DFT results

## HfZrWN3 in P3m1
r²SCAN+rVV10 results
density of states within about 0.2 eV of the Fermi energy: 0.434 states/eV per atom

## CdSnSe2 in P-6m2
LDA results
density of states within about 0.2 eV of the Fermi energy: 0.215 states/eV per atom

## bcc iron in Im-3m, initial space group Fmmm, No. 69
PBE results
density of states within about 0.2 eV of the Fermi energy: 0.967 states/eV per atom
average Fermi velocity: 3.972 10⁵ m/s
spin polarisation of the electronic states near the Fermi level: 45.55 %
GH: 83.16 GPa
polycrystalline Young's modulus (Hill): 218.1 GPa
maximum spin magnetic moment on a single atom: 2.200 μB
measured: shear modulus 81.4 GPa (α), Young's modulus 205 GPa (polycrystal, mean of compiled measurements), ordered moment 2.2 μB (for Fe, polarized neutron diffraction)

## CSi3 in R3m, -1.2% biaxial strain in the (0001) plane
r2SCAN results
density of states within about 0.2 eV of the Fermi energy: 0.186 states/eV per atom
average Fermi velocity: 7.367 10⁵ m/s

## ordered HgS0.5Se0.5 in Amm2
rVV10 results
density of states within about 0.2 eV of the Fermi energy: 0.397 states/eV per atom
average Fermi velocity: 5.318 10⁵ m/s

## 1T-palladium ditelluride
revPBE results
density of states within about 0.2 eV of the Fermi energy: 0.487 states/eV per atom
average Fermi velocity: 6.380 10⁵ m/s

## Ni3Cu5 in P2/m, ε_biax = +1.5% in the (010) plane
revPBE results
remark: doubtful
density of states within about 0.2 eV of the Fermi energy: 0.923 states/eV per atom

## Nb2CSi in Pmmn, pressurized to 16 GPa
MS2 results
density of states within about 0.2 eV of the Fermi energy: 0.495 states/eV per atom